Calculated properties

rock salt chromium nitride | LDA | volume 8.1 Å³ per atom [observed: volume = 8.92 Å³/atom (diffraction)]